Simulation summary

We ran r2SCAN meta-GGA on a (100)-oriented surface of Nd4MgIr in F-43m, no. 216 and found that its surface formation energy is 1.02 J/m².

When ScAsS in Pnma, no. 62 is calculated with r2SCAN meta-GGA, the enthalpy of formation is -1.52 eV per atom.

When CuAu-ordered Ga2AsP in P-4m2, no. 115 is calculated with DD-r2SCANH with spin-orbit coupling, the computed band gap Eg is 1.90 eV. In the lab, Ga2AsP (alloy, F-43m) shows a band gap of 2.0 eV (300 K).

We ran r2SCAN meta-GGA on ReRu3 in P63/mmc, no. 194 and found that its cell volume per atom is 13.8 Å³ per atom.